DFT results

## monoclinic ScGaS<sub>3</sub> (scandium gallium sulfide) (Cc, #9)
r2SCAN results
formation energy: -1.43 eV/atom

## rhombohedral ZnSnSb<sub>2</sub> (zinc tin antimonide) (R32, #155)
r2SCAN results
formation energy: 0.08 eV/atom

## LiTaO2 (P63/mmc)
r2SCAN results
formation energy: -2.59 eV/atom

## Tc4Os4CN (P-6m2)
PBEsol results
formation energy: -0.12 eV/atom

## LiVO3 (P21/c)
r2SCAN results
formation energy: -2.53 eV/atom

## triclinic Ba<sub>6</sub>Ga<sub>2</sub>N<sub>6</sub>H<sub>3</sub>F (P-1, #2)
SCAN results
formation energy: -1.00 eV/atom

## orthorhombic ZnGeAs<sub>2</sub> (Pna2<sub>1</sub>, #33)
HSE06 results
formation energy: -0.21 eV/atom
experimental value: ZnGeAs2 (I-42d): formation enthalpy -73.2 kJ/mol

## orthorhombic Ca<sub>2</sub>LaInTe<sub>4</sub> (calcium lanthanum indium telluride) (Cmmm, #65)
r2SCAN results
formation energy: -1.55 eV/atom

## rhombohedral LiMgB<sub>3</sub> (lithium magnesium boride) (R-3m, #166)
r2SCAN results
formation energy: -0.18 eV/atom

## monoclinic ZnGaGeN<sub>3</sub> (P2<sub>1</sub>, #4)
r2SCAN results
formation energy: -0.42 eV/atom

## Ba2TiO4 (Pnma)
r2SCAN results
formation energy: -3.25 eV/atom
experimental value: Ba2TiO4 (P21/c): formation enthalpy -2243 kJ/mol

## triclinic TlMnO<sub>2</sub> (thallium manganese oxide) (P-1, #2)
r2SCAN+U results
formation energy: -1.51 eV/atom

## cubic Lu<sub>3</sub>Au<sub>3</sub>Bi<sub>4</sub> intermetallic (I-43d, #220)
r2SCAN results
formation energy: -0.60 eV/atom

## CaAg2 (Imma)
r2SCAN+rVV10 results
formation energy: -0.26 eV/atom
experimental value: formation enthalpy -72 kJ/mol (by solution calorimetry)

## cubic Sc<sub>6</sub>Ni<sub>7</sub>Ga<sub>16</sub> intermetallic (Fm-3m, #225)
r2SCAN results
formation energy: -0.55 eV/atom

## A15 Mo
r2SCAN results
formation energy: 0.11 eV/atom

## orthorhombic SbAsS<sub>3</sub> (Pnma, #62)
r2SCAN+rVV10 results
formation energy: -0.21 eV/atom

## SOF2 (Cm)
r2SCAN+rVV10 results
formation energy: -1.63 eV/atom

## paracelsian (BaAl<sub>2</sub>Si<sub>2</sub>O<sub>8</sub>)
r2SCAN results
formation energy: -3.28 eV/atom
experimental value: BaAl2Si2O8 (phase not stated): formation enthalpy -4222.1 kJ/mol (298 K)

## B2 ScCu (Pm-3m, #221)
r2SCAN+rVV10 results
formation energy: -0.26 eV/atom

## monoclinic NiGa<sub>12</sub>O<sub>19</sub> (nickel gallium oxide) (C2/m, #12)
r2SCAN results
formation energy: -2.00 eV/atom

## hexagonal MoSi<sub>2</sub>N<sub>4</sub> (P6<sub>3</sub>/mmc, #194)
r2SCAN results
formation energy: -1.10 eV/atom

## trigonal KInW<sub>2</sub>O<sub>8</sub> (potassium indium tungsten oxide) (P-3m1, #164)
r2SCAN results
formation energy: -2.24 eV/atom

## trigonal Pt<sub>4</sub>TeSe<sub>3</sub> (P3m1, #156)
vdW-DF3-opt2 results
formation energy: -0.26 eV/atom